DFT results

Zr2PbGeS6Se2 (Cm)
functional: HSE06+D3(BJ)
theoretical Eg (direct): 1.309 eV

HgF (I4/mmm)
functional: HSE06+D3
theoretical Eg (direct): 3.669 eV

Ba2SrMg2As4 (C2/m)
functional: M06-SX
theoretical Eg (direct): 0.691 eV

AgAlSO₅ (C2/c)
functional: HSE
theoretical Eg (direct): 4.598 eV

Ba2ZrPbO6 (Fm-3m), -0.5% uniaxial strain along [111]
functional: GGA-PBEsol
theoretical Eg (direct): 2.431 eV

MgGa₂SiN₄ (Pmm2), cell parameters taken from MgGa₂GeN₄
functional: HISS
theoretical Eg (direct): 3.713 eV

TiS₃ (Cmcm), +0.75% biaxial strain parallel to (010)
functional: r2SCAN+D3(BJ)
theoretical Eg (direct): 0.435 eV
measured: unstrained TiS3 (P21/m): band gap 1.3 eV

CaCdAsH (P63mc)
functional: LDA
theoretical Eg (direct): 1.016 eV

ZrSn₂SiO₈ (Cmm2)
functional: LDA
theoretical Eg (direct): 1.977 eV

In₂Ga₄PAs₅ (Pmm2)
functional: GW (G0W0 from r2SCAN)
theoretical Eg (direct): 1.083 eV

BCT-ZnO
functional: evGW0@r2SCAN
theoretical Eg (direct): 2.736 eV
measured: ZnO (P63mc): band gap 3.4 eV (0 K)

Hg₂Mg₄SeTe₅ (P3m1), +1.6% strain along [112̄0], no Poisson relaxation
functional: r2SCANh
theoretical Eg (direct): 0.717 eV

RbLuSe₂ (R3̄m)
functional: GGA-PBEsol
theoretical Eg (direct): 2.525 eV

RbScTe₂ (P6₃/mmc), +0.8% biaxial strain parallel to (0001)
functional: DD-PBE0
theoretical Eg (direct): 2.312 eV

Y₂In₂AlN₅ (R3̄m)
functional: HISS
theoretical Eg (direct): 3.326 eV

ordered Sc₀.₇₅Ga₀.₂₅N (Cmmm)
functional: LDA
theoretical Eg (direct): 0.413 eV

CsRbThGeS₄ (P2/m)
functional: HSE
theoretical Eg (direct): 2.730 eV

Rb2H2Te (C2/c), -0.8% biaxial strain in the (100) plane
functional: HSE
theoretical Eg (direct): 3.736 eV

HfS₂ (R3̄m), [0001] axis strained uniaxially by +1%
functional: r2SCAN+D3(BJ)
theoretical Eg (direct): 2.382 eV

MgAg₂TiSe₄ (I4̄), shear strain of +2.25% between the [110] and [001] directions
functional: HSE
theoretical Eg (direct): 2.382 eV

ordered GeS₀.₅Te₀.₅ (Cm), +1.5% biaxial strain parallel to (100)
functional: HSE
theoretical Eg (direct): 1.069 eV
energy difference ΔE with respect to the unstrained lattice: 2.809 meV per atom
mean biaxial stress (tension positive): 1.240 GPa

Cs₂H₂FI₃ (Fmm2)
functional: evGW0@r2SCAN
theoretical Eg (direct): 6.105 eV

RbZn₂BO₃Cl₂ (R32), under 3 GPa
functional: HSE
theoretical Eg (direct): 6.026 eV

Ca₂YAuO₆ (Fm3̄m)
functional: HSE
theoretical Eg (direct): 3.772 eV

BiInO₃ (Pna2₁), +1% biaxial strain parallel to (010)
functional: r2SCAN0
theoretical Eg (direct): 5.418 eV

AlBP₂ (P4̄m2), -1% biaxial strain parallel to (001)
functional: WC
theoretical Eg (direct): 0.686 eV

fluorite CaF₂, [110] axis strained uniaxially by -1%
functional: HISS
theoretical Eg (direct): 10.89 eV
measured: unstrained CaF2 (Fm-3m): smallest direct gap 12.1 eV (far-UV reflectance)

BaAuO₂ (C2/m)
functional: HSE
theoretical Eg (direct): 2.953 eV

CsRbLiRhBr₆ (P3m1), -1.5% biaxial strain parallel to (112̄0)
functional: HSE
theoretical Eg (direct): 2.823 eV

ordered Cd₀.₂Hg₀.₈Se (Imm2)
functional: r2SCAN0
theoretical Eg (direct): 0.832 eV

AgGaSe₂ (P4̄m2), +2.4% strain along [110], no Poisson relaxation
functional: HSE12
theoretical Eg (direct): 1.154 eV
measured: unstrained AgGaSe2 (chalcopyrite, I-42d): band gap 1.83 eV (300 K)

SrBiAsO₆ (P312), -2.4% biaxial strain parallel to (0001)
functional: HSE
theoretical Eg (direct): 3.905 eV
energy difference ΔE with respect to the unstrained lattice: 15.98 meV per atom
mean biaxial stress (tension positive): -7.687 GPa